Simulation summary

r²SCAN run on MgAgGaSe3 (Cm, #8), substitutional I on the Se site (ISe) (next to 1 Ag, 2 Ga and 1 Mg), 5.56% I substitution finished: a = 13.75 Å, unit-cell edge length b = 4.240 Å, lattice parameter c = 5.955 Å, mean dopant-site bond length (CN = 4) = 2.931 Å, volume change per atom = 2.717 %
r²SCAN run on Ca2Ru3O8 (P1, #1), substitutional Ir on the Ru site (IrRu) (site 2 of 3), 1 out of 6 finished: a = 4.979 Å, unit-cell edge length b = 6.238 Å, lattice parameter c = 6.318 Å, mean dopant-site bond length (CN = 6) = 2.006 Å, volume change per atom = 0.366 %
r²SCAN run on Ru2B3 (P6_3/mmc, #194), substitutional S on the B site (SB) (6-fold site), 1 out of 24 finished: a = 2.944 Å, lattice parameter c = 12.76 Å, mean dopant-site bond length (CN = 6) = 2.257 Å, volume change per atom = 2.379 %
r²SCAN run on A15 Ta3Au, substitutional Co on the Ta site (CoTa), 1 out of 24 finished: a = 5.187 Å, mean dopant-site bond length (CN = 14) = 2.981 Å, volume change per atom = -1.334 %
r²SCAN run on NbNiSn (F-43m, #216) finished: a = 5.973 Å, calculated density = 8.424 g/cm³, average nearest-neighbour interatomic distance = 2.587 Å, minimum interatomic distance = 2.587 Å
r²SCAN run on RbK5P2 (P3m1), Te substituting for P (next to 8 K and 3 Rb), 1 in 6 finished: a = 5.779 Å, lattice parameter c = 10.43 Å, mean dopant-site bond length (CN = 11) = 3.708 Å, volume change per atom = 5.220 %
r²SCAN run on VTaCSi (P-3m1, #164) finished: a = 3.087 Å, lattice parameter c = 12.10 Å
r²SCAN run on InGaAl2Sb4 (I-4, #82), substitutional Cd on the In site (CdIn), 1 out of 5 finished: a = 6.252 Å, lattice parameter c = 12.50 Å, mean dopant-site bond length (CN = 4) = 2.787 Å, volume change per atom = -0.223 %
r2SCAN+D3(BJ) run on TaWMo2Se8 (Imm2), V substituting for Mo, 1 in 4 finished: a = 3.344 Å, unit-cell edge length b = 25.65 Å, lattice parameter c = 5.795 Å, mean dopant-site bond length (CN = 6) = 2.485 Å, volume change per atom = -0.526 %
r2SCAN+D3(BJ) run on Mo5Se9Te (Cm) finished: a = 13.29 Å, unit-cell edge length b = 3.329 Å, lattice parameter c = 14.98 Å, calculated density = 6.940 g/cm³, average nearest-neighbour interatomic distance = 2.536 Å, conventional unit cell angle β = 107.9 deg
HSE06 run on ZnGa2Se4 (P-42m, #111), substitutional As on the Se site (AsSe), 1 out of 16 finished: a = 5.474 Å, lattice parameter c = 5.701 Å, mean dopant-site bond length (CN = 3) = 2.444 Å, volume change per atom = 0.605 %
r²SCAN run on RbNaHgF6 (P312, #149) finished: a = 5.833 Å, lattice parameter c = 5.912 Å, calculated density = 4.033 g/cm³, average nearest-neighbour interatomic distance = 2.184 Å
r²SCAN run on Mg3CdTe4 (P-4m2, #115) finished: a = 4.594 Å, lattice parameter c = 12.94 Å
r²SCAN run on Si4CGe3 (Pmm2) finished: a = 3.694 Å, unit-cell edge length b = 7.454 Å, lattice parameter c = 5.236 Å, calculated density = 3.942 g/cm³, average nearest-neighbour interatomic distance = 2.157 Å, average bond length from Ge to its 4 closest atoms = 2.369 Å
r²SCAN run on GaB4As5 (Cm, #8), substitutional Al on the Ga site (AlGa), 1 out of 5 finished: a = 6.077 Å, unit-cell edge length b = 17.60 Å, lattice parameter c = 3.487 Å, mean dopant-site bond length (CN = 4) = 2.363 Å, volume change per atom = 0.118 %
r²SCAN run on enargite-type Cu3SbS4 finished: a = 7.552 Å, unit-cell edge length b = 6.543 Å, lattice parameter c = 6.266 Å
PBEsol run on WIrCo2, film with its surfaces parallel to the (010) planes, ~9 Å thick ({10-10} of the parent hexagonal lattice) finished: a = 4.151 Å, unit-cell edge length b = 5.288 Å, average nearest-neighbour interatomic distance = 2.477 Å, thickness d from the bottommost to the topmost atom = 7.261 Å
r²SCAN run on Ag8Sn3 (C2/m, #12), substitutional Al on the Sn site (AlSn) (next to 11 Ag and 1 Sn), 1 out of 9 finished: a = 9.423 Å, unit-cell edge length b = 4.208 Å, lattice parameter c = 10.80 Å, mean dopant-site bond length (CN = 12) = 2.926 Å, volume change per atom = -1.480 %
r²SCAN run on TaNiAl2 (P4/mmm, #123) finished: a = 2.850 Å, lattice parameter c = 6.937 Å, calculated density = 8.655 g/cm³, average nearest-neighbour interatomic distance = 2.566 Å, minimum interatomic distance = 2.471 Å
r²SCAN run on BaCu2Si (R-3m, #166) finished: a = 4.168 Å, lattice parameter c = 16.93 Å
rev-vdW-DF2 run on HfTe2 (P-3m1), under -2.4% of biaxial strain in the (0001) plane finished: a = 3.841 Å, lattice parameter c = 6.783 Å; vs lab value: unstrained HfTe2 (P-3m1): a = 3.951, c = 6.658 Å
r²SCAN run on Pd6CuIn5 (C2/m, #12) finished: a = 7.886 Å, unit-cell edge length b = 13.70 Å, lattice parameter c = 4.559 Å
r²SCAN run on Ti3V (Cmcm) finished: a = 7.137 Å, unit-cell edge length b = 8.504 Å, lattice parameter c = 4.281 Å, calculated density = 4.973 g/cm³, average nearest-neighbour interatomic distance = 2.694 Å, minimum interatomic distance = 2.676 Å
r²SCAN run on Hf2Rh6C (Fm-3m) finished: a = 7.972 Å, calculated density = 12.93 g/cm³, average nearest-neighbour interatomic distance = 2.200 Å, minimum interatomic distance = 2.023 Å